First-principles data

Formula & Space group & System & Theory & Remark & Result & experiment \\
\hline
cubic NaTaO$_{3}$ & - & - & DFT-PBEsol & - & computed direct band gap 2.963 eV & NaTaO3 (orthorhombic perovskite, Pnma): band gap = 4.0 eV \\
Al$_{5}$BAs$_{6}$ & #156 & - & MACE-MPA-0 (machine-learned potential) & - & V/N 22.1 Å³ per atom & - \\
Al$_{4}$Zr$_{3}$C$_{6}$ & #166 & - & PET-OMAD-S (machine-learned potential) & - & E$_{f}$ -0.49 eV/atom & - \\
NaLaSn2O6 & Fm-3m & at 7.5 GPa & DFT (LDA) & doubtful & hole effective mass (harmonic mean over directions) 1.118 m0 & - \\
hexagonal WC & - & (0001) biaxial strain, ε = -1.5% & DFT-PBEsol & - & electronic density of states near the Fermi level (within about 0.2 eV) 0.132 states/eV per atom; E$_{strain}$ 13.83 meV/atom; mean in-plane normal stress in the tension-positive convention -14.59 GPa & - \\
fcc Co & - & - & DFT-PBEsol & - & electronic density of states near the Fermi level (within about 0.2 eV) 1.167 states/eV per atom; mean carrier speed at the Fermi energy 3.763 10⁵ m/s; DOS spin polarization near E$_{F}$ -73.42 %; highest spin magnetic moment among all atomic sites 1.734 μ_B & Co (cubic close-packed (fcc), nanocrystalline, Fm-3m): ordered moment = 1.8 μB (film, 21.6 nm, for Co, 300 K, SQUID magnetometry) \\
KNaCr$_{2}$F$_{8}$ & #71 & - & DFT-PBEsol & - & magnetic moment 0.50 Bohr magnetons per atom & - \\
TiSnSe$_{4}$ & #10 & pressurized to 4 GPa & r²SCAN+rVV10 & - & electronic density of states near the Fermi level (within about 0.2 eV) 0.228 states/eV per atom & - \\
ZnSiO3 & C2/m & +3% uniaxial strain along [010] & PET-MAD-S 1.6+D3(BJ) (machine-learned potential) & - & V/N 9.5 Å³ per atom & unstrained ZnSiO3 (C2/c): volume = 11.05 Å³/atom (diffraction) \\
Pb$_{3}$Si$_{5}$ & #25 & (001) biaxial strain, ε = -2% & DFT-r2SCAN & doubtful & E$_{strain}$ 5.528 meV/atom & - \\
Ca$_{2}$NiGe$_{3}$ & #58 & - & DFT-PBE & - & lattice parameter a 10.87 Å; b 11.02 Å; lattice constant c 4.133 Å & - \\
Sc$_{2}$InAl$_{2}$N$_{5}$ & #15 & - & DFT-PBEsol & - & E$_{f}$ -1.26 eV/atom & - \\
TlLiI$_{2}$ & #123 & - & DFT-PBEsol & - & E$_{f}$ -0.91 eV/atom & - \\
Al3B5As8 & Pm & - & vdW-DF-cx & - & electronic density of states near the Fermi level (within about 0.4 eV) 0.201 states/eV per atom & - \\
YPd$_{2}$Si$_{2}$ & #139 & - & DFT-PBE & - & V/N 17.3 Å³ per atom & - \\
Mg$_{2}$CdZn$_{3}$Se$_{6}$ & #156 & (11$\bar{2}$0) biaxial strain, ε = -0.5% & WC & - & hole effective mass (harmonic mean over directions) 0.408 m0; E$_{strain}$ 0.313 meV/atom; mean in-plane normal stress in the tension-positive convention -0.400 GPa & - \\